compound & space group & case & method & remark & volume per atom [Å³/atom] & measured \\
\hline
BaSrCuP2 & Cmc21 & - & SevenNet-l3i5 (machine-learned potential) & - & 27.3 & - \\
monoclinic Li$_2$CdSiS$_2$Se$_2$ & C2, #5 & - & LDA & - & 20.9 & - \\
HfWTi3C5 & R3m & - & PBEsol & - & 10.4 & - \\
tetragonal Sr$_2$AgBi & P4/mmm, #123 & initial space group P4/mmm, form 1 & r²SCAN & - & 32.6 & - \\
triclinic C$_{18}$H$_4$F$_4$N$_4$S$_4$ & P-1, #2 & pressure: 1 GPa & CHGNet 0.3.0+D3(BJ) (machine-learned potential) & doubtful: it relaxed to a cell whose proportions differ from the given one's by over 8% & 10.8 & C18H4F4N4S4 (P-1) at ambient pressure: volume 12.15 Å³/atom (93 K, diffraction) \\
Mg4Rh2PtAu & R-3m & +0.5% biaxial strain in the (0001) plane & r²SCAN & - & 15.4 & - \\
hexagonal NaScTe$_2$ & P6$_3$/mmc, #194 & - & PBEsol & - & 28.5 & - \\
cubic CaTiIrGa & F-43m, #216 & - & PET-OMAD-S (machine-learned potential) & - & 16.3 & - \\
monoclinic Cd$_3$Zn$_2$Te$_4$Se & Cm, #8 & pressure: 3 GPa & PBEsol & - & 28.5 & - \\
monoclinic RbCuAg$_2$Se$_2$ & C2/m, #12 & - & PBEsol & - & 28.7 & - \\
tetragonal HgMn$_6$Te$_7$ & I-4m2, #119 & - & r²SCAN & - & 32.8 & - \\
monoclinic La$_2$CoAg & P2/m, #10 & - & PBEsol & - & 23.2 & - \\
HfPd2O6 & P-31m & - & PBEsol & - & 11.1 & - \\
pyrochlore La$_2$Sn$_2$O$_7$ & - & -2% [001] uniaxial strain & revTPSS & - & 14.0 & - \\
tetragonal CsNa$_2$VSe$_4$ & I-42m, #121 & - & HSE06 & - & 32.2 & - \\
monoclinic Pb$_6$CdSnSe$_8$ & P2/m, #10 & -0.5% [100] uniaxial strain & PBEsol & - & 27.2 & - \\
V2MoSn & Ama2 & +0.75% biaxial strain in the (010) plane & PET-OMat-S (machine-learned potential) & - & 15.8 & - \\
trigonal ordered Mg$_{0.25}$Zn$_{0.75}$Te & P3m1, #156 & - & vdW-DF-cx & - & 30.7 & - \\
body-centered cubic Nb & - & -1.6% isotropic strain within the (110) plane & HISS+SOC & - & 17.7 & unstrained Nb (Im-3m): volume 17.98 Å³/atom (diffraction) \\
monoclinic C$_6$H$_3$Br$_3$ & C2/c, #15 & - & r2SCAN+D3(BJ) & - & 16.1 & - \\
cubic Laves phase ZrCo$_2$ & - & - & MACE-MPA-0 (machine-learned potential) & - & 13.9 & volume 13.89 Å³/atom (diffraction) \\
K2O & Pnma & - & PET-OMAD-S (machine-learned potential) & - & 19.6 & K2O (Fm-3m): volume 22.22 Å³/atom (diffraction) \\
trigonal MgZn$_2$O$_3$ & P3m1, #156 & -1.2% [11-20] uniaxial strain & r2SCAN+D3(BJ) & - & 11.6 & - \\
monoclinic ordered Ti$_{0.5}$Zr$_{0.5}$N & C2/m, #12 & +0.8% [010] uniaxial strain & PBEsol & - & 10.6 & - \\
Sr5N2Se2 & C2/m & -1.5% biaxial strain in the (001) plane & PBEsol & - & 25.3 & - \\
Ru3Co5 & Cmmm & - & PET-OMat-S (machine-learned potential) & - & 11.8 & - \\
trigonal MnFe$_2$Co$_4$Pt$_2$ & P3m1, #156 & - & MACE-MPA-0 (machine-learned potential) & - & 12.8 & - \\
cubic K$_2$HfPoO$_6$ & Fm-3m, #225 & - & PBEsol & - & 13.7 & - \\
cubic BaSrAgAs & F-43m, #216 & - & LDA & - & 27.9 & - \\
monoclinic Hf$_3$ZrPd$_4$Ge$_4$ & Pm, #6 & - & PBE0 & - & 16.8 & - \\
monoclinic Cr$_3$Pd$_7$ & C2/m, #12 & FM spin arrangement & r²SCAN & - & 14.9 & - \\
orthorhombic Mo$_2$Ni$_3$Au$_3$ & Pmmn, #59 & - & EAM (force field) & doubtful: it relaxed to a cell whose proportions differ from the given one's by over 8% & 14.9 & - \\